DFT results

Compound & Space group & System & Method & Result & experiment \\
\hline
C10H8I2N2Pt & C2/c & at 1.5 GPa & r2SCAN+D3(BJ)-ATM & average volume per atom 12 Å^3/atom & C10H8I2N2Pt (C2/c) at ambient pressure: volume = 13.24 Å³/atom (295 K, diffraction) \\
rhombohedral SrB$_2$PbO$_6$ & No. 148 & - & DFT (PBEsol) & average volume per atom 13 Å^3/atom & - \\
orthorhombic Fe$_3$Co$_3$Pt$_2$ & No. 25 & - & DFT (PBEsol) & magnetization M 1.7 μ_B/atom & - \\
hexagonal MgS & No. 186 & input structure in space group P63mc & PET-OMAD-S (machine-learned potential) & average volume per atom 23 Å^3/atom & MgS (Fm-3m): volume = 17.61 Å³/atom (diffraction) \\